{"compound": "NaInO2", "space_group": "P4mm", "system": "on the lattice of CuInO2", "method": "GGA-PBEsol", "computed VBM–CBM gap [eV]": 0.00, "expt.": "unstrained NaInO2 (R-3m): band gap 3.85 eV (powder, diffuse reflectance)"}
{"compound": "VNiCu", "space_group": "Imm2", "system": "-1.5% uniaxial strain along [001]", "method": "vdW-DF-cx", "remark": "doubtful: the k-mesh, or the interpolation on it, may be too coarse", "DOS at the Fermi level [states/eV per atom]": 0.667}
{"compound": "CoN2", "space_group": "P-3m1", "method": "rev-vdW-DF2", "average DOS within approximately ±0.2 eV of the Fermi level [states/eV per atom]": 0.861, "Fermi-surface average of vF [10⁵ m/s]": 3.195}
{"compound": "ordered Al0.5Sc0.25In0.25N", "space_group": "P2/m, monoclinic", "system": "ε_[001] = +2.4%, uniaxial", "method": "r²SCAN", "remark": "doubtful", "electron effective mass m* [m0]": 0.58}
{"compound": "BAlN2", "space_group": "P-4m2, tetragonal", "method": "GGA-PBEsol", "electron effective mass m* [m0]": 0.42}
{"compound": "Pd5RuGe3", "space_group": "Amm2, orthorhombic", "method": "WC", "average DOS within approximately ±0.2 eV of the Fermi level [states/eV per atom]": 0.538}
{"compound": "SnW3O8", "space_group": "R-3, rhombohedral", "method": "PET-OMat-S (machine-learned potential)", "remark": "without LO-TO splitting", "highest Γ-point phonon frequency [cm^-1]": 625}
{"compound": "NaNCO", "space_group": "R3m, rhombohedral", "system": "ε_[0001] = +1.6%, uniaxial", "method": "PET-OMat-S (machine-learned potential)", "volume per atom [Å³/atom]": 14.9, "expt.": "unstrained NaNCO (R3m): volume 13.93 Å³/atom (diffraction)"}
{"compound": "MgGe2PbO5", "space_group": "P3m1, trigonal", "method": "rVV10", "volume per atom [Å³/atom]": 15.1}
{"compound": "HfZrNbN3", "space_group": "Imm2, orthorhombic", "system": "ε_[100] = -2%, uniaxial", "method": "PET-MAD-S 1.6 (machine-learned potential)", "volume per atom [Å³/atom]": 11.5}
{"compound": "CuInSSe", "space_group": "Pmm2", "system": "-0.75% uniaxial strain along [100]", "method": "GGA-PBEsol", "remark": "without LO-TO splitting", "highest Γ-point phonon frequency [cm^-1]": 285}
{"compound": "BeCdNI", "space_group": "P3m1, trigonal", "system": "pressurized to 5 GPa", "method": "PW91", "computed minimum direct energy gap [eV]": 0.837}
{"compound": "Cd6ZnS7", "space_group": "I-4m2, tetragonal", "system": "-3% biaxial strain parallel to (110), zero out-of-plane strain", "method": "LDA", "electron effective mass m* [m0]": 0.13}
{"compound": "Cr3CoS4Br4", "system": "sheet, -1.2% uniaxial strain along a shortest lattice vector", "method": "HSE", "magnetic moment per atom [μB per atom]": 0.75}
{"compound": "NbO2", "space_group": "I4_1/a, tetragonal", "system": "(001) biaxial strain, ε = -1.5%", "method": "GGA-PBEsol", "a-axis lattice constant [Å]": 9.457, "c-axis lattice parameter [Å]": 6.068, "crystallographic density Dx [g/cc]": 6.115, "avg. NN distance rNN [Å]": 1.938, "shortest Nb–neighbor distance in the first coordination shell [Å]": 1.914, "longest Nb bond length in the first coordination shell [Å]": 2.156, "expt.": "unstrained NbO2 (tetragonal, I41/a): density 5.9 g/cm³ (theoretical density)"}
{"compound": "In7NP6", "space_group": "Imm2, orthorhombic", "system": "+1.2% [010]/[001] shear strain", "method": "LDA", "computed VBM–CBM gap [eV]": 0.00}
{"compound": "ordered Cd0.5Hg0.5Se", "space_group": "P3m1, trigonal", "method": "SevenNet-0 (machine-learned potential)", "K0 [GPa]": 43}
{"compound": "PdNi", "space_group": "P-6m2", "system": "+0.75% biaxial strain in the (10-10) plane", "method": "SCAN", "remark": "doubtful: the cells may be in different spin or electronic states, so their differences needn't come from the stated change", "average DOS within approximately ±0.2 eV of the Fermi level [states/eV per atom]": 1.147, "Fermi-surface average of vF [10⁵ m/s]": 2.773, "spin polarization around the Fermi energy [%]": -77.33, "highest spin moment of any atom [μ_B]": 0.981}
{"compound": "ordered Sn0.25Si0.75", "space_group": "R3m, rhombohedral", "system": "(0001) biaxial strain, ε = +3%", "method": "SevenNet-0 (machine-learned potential)", "volume per atom [Å³/atom]": 24.3}
{"compound": "SnSiO4", "space_group": "I41md", "method": "MACE-MPA-0+D3(BJ) (machine-learned potential)", "ΔEf [eV atom⁻¹]": -2.29}
{"compound": "WO2Cl", "space_group": "P4/mmm, tetragonal", "method": "r²SCAN", "average DOS within approximately ±0.2 eV of the Fermi level [states/eV per atom]": 0.321, "Fermi-surface average of vF [10⁵ m/s]": 6.491}
{"compound": "LuAg2In", "space_group": "Fm-3m, cubic", "method": "r²SCAN", "computed VBM–CBM gap [eV]": 0.00}
{"compound": "ordered Mg0.25Zn0.75O", "space_group": "P3m1, trigonal", "method": "GGA-PBE", "volume per atom [Å³/atom]": 12.3}
{"compound": "Ni6MnSe8", "space_group": "Fm-3m, cubic", "method": "GGA-PBE", "remark": "doubtful", "highest spin moment of any atom [μ_B]": 2.799}
{"compound": "ordered Sn0.25Ge0.75Se0.5Te0.5", "space_group": "C2/m, monoclinic", "method": "GGA-PBEsol", "ΔEf [eV atom⁻¹]": -0.19}
{"compound": "Al2NAs", "space_group": "P3m1, trigonal", "system": "pressurized to 2 GPa", "method": "optB88-vdW", "average DOS within approximately ±0.4 eV of the Fermi level [states/eV per atom]": 0.235}
{"compound": "dolomite-type Mg0.5Cd0.5CO3", "space_group": "R-3, rhombohedral", "system": "+5.4% [1-100]/[0001] shear strain", "method": "WC", "computed minimum direct energy gap [eV]": 4.437}
{"compound": "SnGe", "space_group": "P3m1", "system": "-1% biaxial strain in the (0001) plane", "method": "PET-OMAD-S (machine-learned potential)", "total energy per atom referenced to zero strain [meV per atom]": 1.555, "average in-plane stress (tensile positive) [GPa]": -0.883}
{"compound": "PbMgSeTe", "space_group": "P3m1, trigonal", "system": "pressurized to 4.5 GPa", "method": "LDA", "harmonic mean of the directional hole effective masses [m0]": 0.332}
{"compound": "ordered Cd0.25Zn0.75S0.5Te0.5", "space_group": "Cmm2, orthorhombic", "system": "(010) biaxial strain, ε = -1%", "method": "PET-MAD-S 1.6 (machine-learned potential)", "volume per atom [Å³/atom]": 25.0}
{"compound": "BiSbSe2Te", "space_group": "R3m, rhombohedral", "method": "MS2", "remark": "doubtful: it includes the strain energy of another functional's geometry", "ΔEf [eV atom⁻¹]": -0.22}
{"compound": "NbS2", "space_group": "P-3m1, trigonal", "system": "pressurized to 8 GPa", "method": "GGA-PBEsol", "remark": "doubtful: it includes the strain energy of another functional's geometry", "ΔH relative to the trigonal prismatic 2H polytype [meV per atom]": -1.81}